DFT results

Formula, Space group, System, experiment, Functional, Remark, Result
tetragonal Bi3La4Te, I4/mmm, -, -, GGA-PBEsol, -, mass per unit volume 7.86 g/cc; decomposition energy (negative if stable) -2 meV per atom; N(E_F) 0.32 per eV per atom
hexagonal Al2InN3, P63mc, -, -, "r2SCAN with the gap of HSE06, with independent particles", -, k_film(193 nm) 0.71; film n at 193 nm 2.56
cubic Al2Ni6B, Fm-3m, -, -, r²SCAN, -, bulk modulus B 205 GPa
tetragonal Lu2Ba3O6, I4/mmm, (101) facet, -, GGA-PBEsol, -, surface energy γ 0.69 J m-2
ScInTe3, Cmc21, -, -, G0W0 from r2SCAN (with r2SCAN's spin-orbit coupling added), -, "calculated direct bandgap E_g,dir (G0W0 with SOC) 1.55 eV; calculated energy of the minimum direct gap above E_g in G₀W₀ with SO coupling 0.11 eV"
FePd8, I4/mmm, (411) surface, -, r²SCAN, -, electron work function 4.87 eV
trigonal MgSr2BaSi2O8, P-3m1, -, -, evGW0 from r2SCAN, -, evGW0 direct band gap 8.43 eV
Ruddlesden–Popper Ti3Gd2Na2O10, -, -, -, "HSE06, on the structure from r2SCAN+U", -, high-frequency dielectric constant 4.28
monoclinic Ga2Cu2TeS3, C2, -, -, r2SCAN+rVV10, -, elastic shear modulus 35 GPa; modulus of elasticity 92 GPa
tetragonal GaCd2AgTe4, I-42m, temperature: 300, -, Boltzmann equation in PBEsol, -, "PBEsol-BTE ⟨κ_lat⟩ at 300 K 2.82 W/m-K; lowest directional κ_L at 300 K from the PBEsol phonon Boltzmann transport equation 2.77 W/m-K; lattice thermal conductivity anisotropy κ_max/κ_min at 300 K (PBEsol, BTE) 1.03; PBEsol-BTE average phonon linewidth normalized by frequency at 300 K 2.68 %; relative contribution of phonon coherences to the lattice thermal conductivity at 300 K (BTE, PBEsol) 3.12 %"
tetragonal ZnMg3O4, I4/mmm, -, -, r²SCAN, -, mass per unit volume 4.48 g/cc; decomposition energy (negative if stable) 22 meV per atom; cohesive energy (E_coh) 4.86 eV atom⁻¹
orthorhombic Sc2SeS2, Immm, -, -, r²SCAN, -, mass per unit volume 3.39 g/cc; decomposition energy (negative if stable) 12 meV per atom; cohesive energy (E_coh) 5.40 eV atom⁻¹
rhombohedral CsKCl2O8, R-3m, -, -, "AMSET without the carriers' screening of phonons (r2SCAN's bands fitted to HSE06's, with spin-orbit coupling)", -, "POP share of the total electron scattering rate at 600 K (pure crystal) 99 %; AMSET n-type PF_best/PF_worst at 600 K and the optimal doping for the best axis 1.1; peak n-type thermoelectric power factor S²σ at 600 K along the most favorable axis, from AMSET 0.7 μW/(cm K²); σ (AMSET, n_e = 10¹⁹ cm⁻³, T = 600 K) 4 S/cm; electron mobility at n = 10¹⁹ cm⁻³ and 600 K (AMSET) 2 cm²/Vs"
cubic Ag3GeO4, P-43n, -, -, r²SCAN, -, calculated bandgap 0.00 eV
cubic ZrCu4Te4, P-43m, -, -, r²SCAN, -, E_f -0.37 eV atom⁻¹
La3FeO6, Cmc21, -, -, Boltzmann equation in r2SCAN, without scattering by spins, "κ_ph anisotropy ratio (max/min, 300 K, r2SCAN-BTE) 1.61; smallest principal value of the lattice thermal conductivity tensor at 300 K from the Boltzmann transport equation with r²SCAN 2.47 W/m-K; r2SCAN direction-averaged lattice thermal conductivity κ_L at 300 K 3.14 W/m-K"
CsCuS3, C2/c, -, -, r2SCAN+rVV10, -, bulk modulus B 30 GPa
triclinic VZn2BiO6, P-1, -, "band gap 2.4 eV (powder, diffuse reflectance)", HSE, -, calculated bandgap 3.97 eV
tetragonal MgLaGeSi, I41/amd, -, -, r²SCAN, -, E_f -0.69 eV atom⁻¹
triclinic NdLaLiSbO6, P-1, (011) facet, -, r²SCAN, perhaps lowered by a distortion, surface energy γ 1.23 J m-2
orthorhombic barium chloride, Pnma, (111) facet, -, r2SCAN+rVV10, -, surface energy γ 0.43 J m-2
orthorhombic SnS (tin monosulfide), Pnma, -, -, "derived from AMSET without the carriers' screening of phonons (r2SCAN's bands fitted to HSE06's, with spin-orbit coupling), and from the phonons' Boltzmann equation (r2SCAN+rVV10)", -, "dimensionless figure of merit at 600 K, optimised over electron concentration, with the phonon thermal conductivity scaled from 300 K 0.53"
Cu3VSe2S2, Cmm2, -, -, "HSE06 with spin-orbit coupling where it matters, at 300 K", -, "m*_DOS,h (HSE06) 0.69 m₀; density of states effective mass for electrons m_de with the HSE06 hybrid functional 3.50 m₀"
MgTi5O11, Cmc21, -, -, r²SCAN, -, bulk modulus B 127 GPa
ottemannite tin sesquisulfide, Pnma, -, "band gap 1.15 eV (powder, optical measurement)", HSE, -, calculated bandgap 1.24 eV
yttrium hafnate pyrochlore, -, -, -, r²SCAN, -, net magnetization 0.00 Bohr magnetons per atom
tetragonal BeLiAs, P4/nmm, (001) facet, -, r2SCAN+rVV10, -, surface energy γ 0.49 J m-2
rhombohedral CrAl3O6, R3, -, -, r2SCAN+U, -, mass per unit volume 4.31 g/cc; decomposition energy (negative if stable) 16 meV per atom
trigonal ZrBaTeO6, P-31c, -, -, "G0W0 from r2SCAN, before the exciton", -, calculated G₀W₀ quasiparticle gap (excitonic effects neglected) 5.47 eV
tetragonal La4TlSe3, I4/mmm, -, -, GGA-PBEsol, -, mass per unit volume 7.15 g/cc; decomposition energy (negative if stable) 35 meV per atom; N(E_F) 0.42 per eV per atom
orthorhombic Ir3La3Si2, Pnma, -, -, r²SCAN, -, volume per atom 21.7 Å^3/atom
CuBS2, I-42d, -, -, r2SCAN+rVV10, -, bulk modulus B 127 GPa